Calculated properties

DFT-r2SCAN gives tetragonal SrCaHfO4 (strontium calcium hafnium oxide) (P4122, tetragonal) a calculated VBM–CBM gap of 4.42 eV.
DFT-PBE gives orthorhombic Ba-Y-Ga compound BaY4Ga5 (Cmcm, orthorhombic) a total magnetic moment per atom of 0.00 μ_B/atom.
r2SCAN+rVV10 gives the hexagonal Th-Co compound Th7Co3 (10-10) surface (P63mc, hexagonal) (NSP calculation) a surface energy per unit area of 1.40 J/m2.
DFT-HSE06 predicts that β-GaS (P63/mmc, hexagonal) has a calculated E_g^dir of 2.76 eV. As measured, it has a smallest direct gap of 2.8 eV (298 K, approximate one-photon absorption edge).
HSE06, with the vacuum from r2SCAN+rVV10 gives the monoclinic TiS2Cl2 (001) surface (C2/m, monoclinic) a HSE06 ionization potential of the most stable surface of 6.65 eV and a depth of the HSE06 conduction band minimum below the vacuum level of 4.74 eV.
VASP (PBEsol) predicts that the RuAl (B2) system at a degree of Al richness of 0.8 has a proportion of {100} facets of 92.3 %, a workfunction spread of 11 meV and an average surface stress f of -1.67 N/m.
DFT-r2SCAN predicts that AlN: AlN with 2 B and 1 Si added, and 2 Al removed, in charge state +2, structure 24f4db has an E − E_start of -3.03 eV.
DFT-PBE predicts that tetragonal NaAlSi (sodium aluminum silicide) (P4/nmm, tetragonal) has a volume of 21.0 Å³/atom. In the lab, NaAlSi (P4/nmm) shows a volume of 21.03 Å³/atom (diffraction).
DFT-r2SCAN gives thorutite (Ti2ThO6) an E_form of -3.62 eV per atom. When it is measured, the formation enthalpy is -3097 kJ/mol (298 K, oxide melt drop solution calorimetry).
effective-mass theory with HSE06 parameters and dopant level gives GaAs (dopant: Zn, doping level: 2×10¹³/cm³, strain: +0.55%) (remark: the next with an even envelope) an energy splitting to the next level of 16.5 meV.
r2SCAN+U predicts that monoclinic LiMoO2 (lithium molybdenum oxide) (C2/m, monoclinic) has a saturation magnetisation μ_0M_s of 0.00 T and an energy gain of the FM state over the most stable alternative spin configuration of -220 meV per magnetic atom.
r2SCAN+rVV10 gives triclinic V2Mo2O11 (vanadium molybdenum oxide) (P-1, triclinic) a crystal density of 4.10 g/cc, an energy above the lowest-energy combination of other phases of 24 meV per atom and an E_coh of 5.81 eV per atom.
DFT-r2SCAN predicts that the (001) surface plane of tetragonal TbOs2Si2 (terbium osmium silicide) (I4/mmm, tetragonal) has an E_vac − E_F of 2.49 eV.
r2SCAN+rVV10 predicts that rhombohedral Na3YCl6 (sodium yttrium chloride) (R-3, rhombohedral) has a crystal density of 2.40 g/cc, an energy above the lowest-energy combination of other phases of 9 meV per atom and an E_coh of 3.92 eV per atom.
Our DFT code (LDA, rigid bands) predicts that Br|Si3|H with 24×10¹² electrons per cm² has a Stark-induced change in the band gap of 33 meV, an applied gate bias of 1.43 V and a CET of 1.44 nm.
r2SCAN+rVV10 gives Ba2HfS4 (I4/mmm) a volume of 27.3 Å³/atom.
VASP (PBE+U) predicts that the Ba-S defect in GaN has a trap energy E_T − E_V of 1.101 eV, an optical emission energy E_em of 1.69 eV and a rate coefficient for radiative electron capture of 0.389 10⁻¹³ cm³/s.
DFT-r2SCAN predicts that the (10-10) surface of Sr2IrB (P-3m1) has an E_vac − E_F of 2.01 eV.
RPBE gives the cubic Tb-Ni-In compound TbNi4In (100) surface (F-43m, cubic) a RPBE ΔE_ads(*O) of -0.54 eV.
r2SCAN+rVV10 gives the orthorhombic Nb-Sn compound Nb2Sn5 (001) surface (F222, orthorhombic) (alternative termination) a surface energy per unit area of 0.55 J/m2.
effective-mass theory with HSE06 parameters and dopant level predicts that +0.5% strained GaP with Cd at a concentration of 1×10¹⁷ cm⁻³ (remark: the next with an even envelope) has an energy splitting to the next level of 29.0 meV.
DFT-PBE gives L10 IrTa a volume of 16.1 Å³/atom. In experiments on IrTa (Pmma), the volume is 15.47 Å³/atom (diffraction).
DFT-PBEsol predicts that ScCuSn (Pnma) has a total magnetic moment per atom of 0.00 μ_B/atom.
DFT-PBE predicts that the (001) surface of CsRhSn4 (I4/mcm) (another cut) has a surface energy per unit area of 0.31 J/m2.
vdW-DF-cx gives monoclinic BeGeCl4 (P21/m, monoclinic) an E_form of -1.19 eV per atom.
NEVPT2 predicts that calcite-type InBO3 has a Cr³⁺ ⁴T2 band energy of 1.86 eV and a ⁴A2→⁴T1(F) transition energy of Cr³⁺ of 2.84 eV.
VASP (PBEsol with hybrid band edges) predicts that aluminum-doped 4H-SiC with a doping concentration of 10^18.4 cm⁻³, grown at 1700 °C and anion share 1 has a log10 hole carrier concentration (cm-3) of 16.17, an acceptor binding energy of 0.354 eV, a log10 of the compensating charge concentration in cm⁻³ of 14.01 and a dopant supersaturation of -0.869 eV.
r2SCAN+rVV10 predicts that rhombohedral Sr2NI (R-3m, rhombohedral) has a volume of 26.6 Å³/atom. In experiments on it, the volume is 26.69 Å³/atom (150 K, diffraction).
Our DFT code (PBEsol) predicts that Si: silicon with 3 N added, in charge state +1, structure 0753b8 has an E − E_start of 0.53 eV.
r2SCAN+rVV10 predicts that Zr2Si2TeS (P4mm) has a volume of 19.6 Å³/atom.
r2SCAN+rVV10 gives trigonal BiSiI (P3m1, trigonal) an E_form of 0.03 eV per atom.
Our DFT code (r2SCAN) predicts that MoS2 with 25% WS2, doped with 10^18.5 cm⁻³ Ta, grown at 1100 °C with anion share 0 and 10^−4 bar of hydrogen, annealed at 675 °C (remark: hydrogen from H2 or its compound with the anion, whichever gives it the lower chemical potential) has a log10 hole carrier concentration (cm-3) of 18.00, a log₁₀ of the solute saturation concentration in cm⁻³ of 20.86 and a dopant supersaturation of -1.25 eV.